Within r²SCAN, HfPtGe (space group Pnma) is found to have a lattice constant a of 6.625 Å, a lattice constant b of 3.955 Å and a lattice constant c of 7.659 Å. Measurements on it find a = 6.604, b = 3.952, c = 7.63 Å (X-ray diffraction, on the paper's own axes).
Within r²SCAN, Mg2La (space group P6_3/mmc) is found to have a lattice constant a of 6.230 Å and a lattice constant c of 10.13 Å.